Calculated properties

crystal; space group; system; functional; remark; average volume per atom [Å^3/atom]; expt.
Ga₂NP; P4̄m2, no. 115; -; GGA-PBEsol; -; 15.3; -
In₄NP₂As; P3m1, no. 156; -; GGA-PBEsol; -; 23.4; -
BaCa3Sn8; R32; -; r2SCAN+rVV10+SOC; -; 32.9; -
C54 titanium digermanide; -; biaxial ε_∥ = +2%, (100) plane; r2SCAN+D3(BJ)-ATM; -; 16.1; unstrained TiGe2 (Fddd): volume 15.97 Å³/atom (diffraction)
SnPt₂Se₆; C2/m, no. 12; -; rVV10; -; 24.4; -
PCl₃ (phosphorus(III) chloride); P6₃, no. 173; under an applied pressure of 1.5 GPa; PET-MAD-S 1.6+D3(BJ) (machine-learned potential); -; 25.6; -
FePt₂Mn; C2/m, no. 12; -; HISS; doubtful: the cell isn't fully relaxed; 15.0; -
YO₂; Amm2, no. 38; -; HSE; -; 12.7; YO2 (P21/c): volume 17.16 Å³/atom (diffraction)
Ca2SrI6; P-62m; -; MACE-MPA-0+D3(BJ) (machine-learned potential); -; 35.3; -
ordered Cd₀.₅Zn₀.₅Te; P4̄m2, no. 115; -; vdW-DF-C09; -; 31.7; -
Cs3Br2Cl; Cmcm; -; GGA-PBEsol; -; 44.5; -
Mo2RuIr5Al4; I4/mmm; -; HSE; -; 13.6; -
SrSeO₄ (strontium selenate); I4₁/a, no. 88; -; vdW-DF-cx; -; 14.1; SrSeO4 (P21/c): volume 14.52 Å³/atom (diffraction)
TaAu; Cmme, no. 67; under an applied pressure of 20 GPa; MACE-MPA-0 (machine-learned potential); doubtful: it relaxed to a cell whose proportions differ from the given one's by over 8%; 16.3; -
BaSr₂Zn₃O₆; C2, no. 5; under an applied pressure of 6 GPa; r2SCAN+SOC; -; 14.8; -
ordered Mg₀.₅Hg₀.₅Te; P4̄m2, no. 115; biaxial ε_∥ = -1%, (001) plane; BLYP; -; 37.5; -
FeGe (iron monogermanide); Pm3̄m, no. 221; -; OFR2; -; 11.6; FeGe (P213): volume 12.89 Å³/atom (diffraction)
ScGaAlN₃; P3m1, no. 156; under uniaxial strain of +1% in the [11̄00] direction; GGA-PBEsol; -; 9.7; -
Si₃Te₄; R3̄m, no. 166; -; r2SCAN+rVV10; -; 25.6; -
BaSr₅Zr₆O₁₈; P6̄m2, no. 187; -; HSE; -; 14.8; -
TaMoAs2; Imm2; -2% biaxial strain in the (100) plane; GGA-PBEsol; -; 16.1; -
CaMgAsCl; R-3m; -; vdW-DF3-opt1; -; 23.8; -
ordered Sc₀.₅In₀.₂₅Ga₀.₂₅N; P4mm, no. 99; -; HSE; -; 11.3; -
YScTe; P4/nmm, no. 129; -; GGA-PBEsol; -; 24.1; -
TaNb; Fd-3m; -; PET-OMat-S (machine-learned potential); -; 18.3; -
YNi₂Si₂; I4/mmm, no. 139; -; GGA-PBEsol; -; 14.6; volume 14.97 Å³/atom (diffraction)
ordered Cd₀.₅Zn₀.₅Se₀.₂₅Te₀.₇₅; R3m, no. 160; -; r²SCAN; -; 30.3; -
HfMoSe3Te; P3m1; -; r2SCAN+rVV10; -; 24.0; -
NbAu₃; P4/nmm, no. 129; -; r2SCAN+SOC; -; 17.6; -
ST12 germanium; -; -; r²SCAN; -; 20.9; volume 20.45 Å³/atom (diffraction)
TiNbAl₄; Amm2, no. 38; -; DFT-LDA; -; 15.3; -
LuScTe₂BrCl; Pmm2, no. 25; -; HSE06+D3; -; 32.0; -